According to r2SCAN, tetragonal Ir<sub>2</sub>CaSiGe (I4mm) has a formation energy of -0.88 eV/atom.

At the r2SCAN+rVV10 level, chalcopyrite LiInTe2 (I-42d) (remark: doubtful: it includes the strain energy of another functional's geometry) shows a formation energy of -0.75 eV/atom.

According to PBEsol, NaAlH2 (Cmcm) has a formation energy of -0.10 eV/atom.

According to vdW-DF-cx, monoclinic LuBrI<sub>2</sub> (P2<sub>1</sub>/m) (remark: doubtful: it relaxed to a cell whose proportions differ from the given one's by over 8%) has a formation energy of -2.05 eV/atom.

According to HSE06, tetragonal intermetallic Ta<sub>2</sub>Ag (I4/mmm) has a formation energy of 0.18 eV/atom.

At the AM05 level, CuAu-type MgIn shows a formation energy of -0.12 eV/atom.

At the r2SCAN level, cubic intermetallic RhPt (Pm-3m) shows a formation energy of 0.21 eV/atom.

According to PBEsol, rhombohedral cesium sodium arsenide CsNa<sub>2</sub>As (R-3m) has a formation energy of -0.34 eV/atom.

According to HSE06, tetragonal intermetallic BaSr<sub>2</sub>CaPt (P4/mmm) (remark: doubtful: it includes the strain energy of another functional's geometry) has a formation energy of -0.43 eV/atom.

At the PBEsol level, MgCdZn4Te6 (P3m1) shows a formation energy of -0.44 eV/atom.

At the r2SCAN+D3(BJ) level, monoclinic platinum nickel sulfide PtNiS<sub>4</sub> (P2/m) shows a formation energy of -0.45 eV/atom.

At the AM05 level, tetragonal barium aluminum selenide BaAl<sub>2</sub>Se<sub>4</sub> (I422) (remark: doubtful: it includes the strain energy of another functional's geometry) shows a formation energy of -1.32 eV/atom.

According to optB86b-vdW, rhombohedral molybdenum zirconium tin selenide MoZrSnSe<sub>6</sub> (R3) (remark: doubtful: it includes the strain energy of another functional's geometry) has a formation energy of -0.63 eV/atom.

According to PET-OMAD-S (machine-learned potential), cubic zinc iridium selenide ZnIr<sub>2</sub>Se<sub>4</sub> (Fd-3m) has a formation energy of -0.38 eV/atom.

At the PBEsol level, rhombohedral Ti<sub>2</sub>Pt<sub>2</sub>GeSn (R3m) shows a formation energy of -0.86 eV/atom.

According to HSE06, tetragonal intermetallic LaRuSn (P4/nmm) has a formation energy of -0.67 eV/atom.

According to MS-B86bl, In5AlP6 (R3) (remark: doubtful: it includes the strain energy of another functional's geometry) has a formation energy of -0.28 eV/atom.

According to r2SCAN, trigonal beryllium cadmium selenide BeCd<sub>2</sub>Se<sub>3</sub> (P3m1) has a formation energy of -0.71 eV/atom.

According to LDA, orthorhombic AgLaOS (Cmme) has a formation energy of -2.19 eV/atom.

In experiments on Ni2In3 (P-3m1), the formation enthalpy is -104 kJ/mol (at 298 K). According to r2SCAN, Ni2In3 (P-3m1) has a formation energy of -0.22 eV/atom.

At the r2SCAN level, orthorhombic SnBaSSe (Pmm2) shows a formation energy of -1.40 eV/atom.

According to LDA, hexagonal zirconium tantalum gallium carbide ZrTa<sub>2</sub>GaC<sub>2</sub> (P6<sub>3</sub>mc) (remark: doubtful: it includes the strain energy of another functional's geometry) has a formation energy of -0.71 eV/atom.

At the LDA level, orthorhombic intermetallic NbWIrCu (Pmm2) (remark: doubtful: it includes the strain energy of another functional's geometry) shows a formation energy of -0.10 eV/atom.

According to SevenNet-0 (machine-learned potential), ZnIn2SeS3 (Cm) has a formation energy of -0.63 eV/atom.